First-principles data

At the PET-OMat-S (machine-learned potential) level, α-Sn (space group Fd-3m) (-1% biaxial strain in the (110) plane) (remark: without LO-TO splitting) shows a highest-frequency Γ mode without LO–TO splitting of 182 cm⁻¹. In experiments on Sn (diamond cubic (alpha-Sn), Fd-3m), the highest zone-centre phonon is 198 cm⁻¹ (film, 300 K, Raman spectroscopy).
According to r²SCAN, Sr2FeO2F2 (space group No. 139) (remark: without LO-TO splitting) has a highest-frequency Γ mode without LO–TO splitting of 480 cm⁻¹.